Calculated properties

## CaCoSi2O6 [C2/c]
PBE results
max. atomic moment: 2.52 Bohr magnetons
volume magnetization μ<sub>0M</sub>: 0.00 T
E(lowest non-FM order) − E(FM): -5 meV per magnetic atom
lab value: ordered moment 3.3 μB (for Co, neutron powder diffraction)

## YbPO<sub>4</sub> [I4<sub>1</sub>/amd]
r2SCAN results
max. atomic moment: 0.96 Bohr magnetons

## Li<sub>3</sub>FeN<sub>2</sub> [P2<sub>1</sub>/m]
r2SCAN results
max. atomic moment: 3.04 Bohr magnetons
volume magnetization μ<sub>0M</sub>: 0.00 T
E(lowest non-FM order) − E(FM): -495 meV per magnetic atom

## CaFeF<sub>6</sub> [P-1]
r²SCAN+U results
remark: the magnetic order is undecided
max. atomic moment: 3.29 Bohr magnetons
volume magnetization μ<sub>0M</sub>: 0.42 T
E(lowest non-FM order) − E(FM): 0.0 meV per magnetic atom

## Ta<sub>3</sub>VCoOs<sub>3</sub> [R-3m]
r2SCAN results
max. atomic moment: 1.77 Bohr magnetons
volume magnetization μ<sub>0M</sub>: 0.00 T
magnitude of the spin polarization at the Fermi level: 0.0 %
E(lowest non-FM order) − E(FM): -28 meV per magnetic atom

## KCr<sub>2</sub>O<sub>4</sub> [P2<sub>1</sub>/m]
PBE results
max. atomic moment: 2.07 Bohr magnetons
volume magnetization μ<sub>0M</sub>: 0.61 T
magnitude of the spin polarization at the Fermi level: 100 %
E(lowest non-FM order) − E(FM): 0.0 meV per magnetic atom

## MnNiBe<sub>2</sub> [Fm-3m]
r2SCAN results
max. atomic moment: 3.15 Bohr magnetons
volume magnetization μ<sub>0M</sub>: 1.01 T
magnitude of the spin polarization at the Fermi level: 50 %

## SmCrSe3 [Pnma]
r2SCAN results
remark: 4f moments left out
max. atomic moment: 2.89 Bohr magnetons
volume magnetization μ<sub>0M</sub>: 0.00 T
E(lowest non-FM order) − E(FM): -14.4 meV per magnetic atom

## Na<sub>3</sub>Mn<sub>2</sub>O<sub>5</sub> [P-1]
r²SCAN+U results
max. atomic moment: 3.29 Bohr magnetons
volume magnetization μ<sub>0M</sub>: 0.00 T
E(lowest non-FM order) − E(FM): -6 meV per magnetic atom

## GdPd3S4 [Pm-3n]
r2SCAN results
max. atomic moment: 6.96 Bohr magnetons
volume magnetization μ<sub>0M</sub>: 0.53 T
magnitude of the spin polarization at the Fermi level: 12 %
E(lowest non-FM order) − E(FM): 1 meV per magnetic atom

## Li<sub>2</sub>MnGeO<sub>4</sub> [Pmn2<sub>1</sub>]
r²SCAN+U results
max. atomic moment: 4.07 Bohr magnetons
volume magnetization μ<sub>0M</sub>: 0.00 T
E(lowest non-FM order) − E(FM): -4 meV per magnetic atom

## KBaRe2O6 [P4/mmm]
r2SCAN results
max. atomic moment: 0.75 Bohr magnetons
volume magnetization μ<sub>0M</sub>: 0.00 T
magnitude of the spin polarization at the Fermi level: 0.0 %
E(lowest non-FM order) − E(FM): -132 meV per magnetic atom

## BaFe<sub>2</sub>O<sub>4</sub> [I422]
PBE results
max. atomic moment: 3.05 Bohr magnetons
volume magnetization μ<sub>0M</sub>: 0.00 T
E(lowest non-FM order) − E(FM): -530 meV per magnetic atom
lab value: BaFe2O4 (gamma, stuffed tridymite, orthorhombic Cmc2_1, Cmc21): ordered moment 3.74 μB (for Fe, 300 K, neutron powder diffraction)

## CrBe2 [P63/mmc]
r2SCAN results
max. atomic moment: 2.65 Bohr magnetons
volume magnetization μ<sub>0M</sub>: 0.00 T
E(lowest non-FM order) − E(FM): -369.1 meV per magnetic atom

## BaFeI<sub>4</sub> [P2<sub>1</sub>/m]
r2SCAN results
max. atomic moment: 3.48 Bohr magnetons
volume magnetization μ<sub>0M</sub>: 0.00 T
E(lowest non-FM order) − E(FM): -57 meV per magnetic atom

## cubic perovskite CsVF<sub>3</sub>
r²SCAN+U results
max. atomic moment: 2.32 Bohr magnetons
volume magnetization μ<sub>0M</sub>: 0.00 T
E(lowest non-FM order) − E(FM): -26 meV per magnetic atom

## CdMnO<sub>3</sub> [Pnma]
r2SCAN results
max. atomic moment: 2.47 Bohr magnetons
volume magnetization μ<sub>0M</sub>: 0.00 T
E(lowest non-FM order) − E(FM): -18 meV per magnetic atom

## Cr<sub>2</sub>GeO<sub>6</sub> [P2<sub>1</sub>]
r²SCAN+U+rVV10 results
max. atomic moment: 1.88 Bohr magnetons
volume magnetization μ<sub>0M</sub>: 0.55 T
magnitude of the spin polarization at the Fermi level: 100 %
E(lowest non-FM order) − E(FM): 17.8 meV per magnetic atom

## Cs<sub>3</sub>CuO<sub>3</sub> [P-62m]
r2SCAN results
max. atomic moment: 0.76 Bohr magnetons
volume magnetization μ<sub>0M</sub>: 0.00 T
E(lowest non-FM order) − E(FM): -2 meV per magnetic atom

## Al<sub>2</sub>VO<sub>3</sub>(OH)<sub>3</sub> [Pnma]
r²SCAN+U+rVV10 results
remark: the magnetic order is undecided
max. atomic moment: 1.52 Bohr magnetons
volume magnetization μ<sub>0M</sub>: 0.25 T

## K<sub>2</sub>LiMoCl<sub>6</sub> [R3]
r²SCAN+U+rVV10 results
remark: the magnetic order is undecided
max. atomic moment: 2.12 Bohr magnetons
volume magnetization μ<sub>0M</sub>: 0.05 T
E(lowest non-FM order) − E(FM): -49 meV per magnetic atom

## Ti<sub>2</sub>VAl [Fm-3m]
PBE results
max. atomic moment: 1.20 Bohr magnetons
volume magnetization μ<sub>0M</sub>: 0.25 T
magnitude of the spin polarization at the Fermi level: 54 %
E(lowest non-FM order) − E(FM): 55 meV per magnetic atom

## FeI3 [P63/mcm]
r²SCAN+rVV10 results
max. atomic moment: 3.78 Bohr magnetons
volume magnetization μ<sub>0M</sub>: 0.00 T
E(lowest non-FM order) − E(FM): -40.6 meV per magnetic atom

## Mg6Co7 [R-3m]
PBE results
max. atomic moment: 1.47 Bohr magnetons
volume magnetization μ<sub>0M</sub>: 0.00 T
magnitude of the spin polarization at the Fermi level: 0.0 %
E(lowest non-FM order) − E(FM): -2 meV per magnetic atom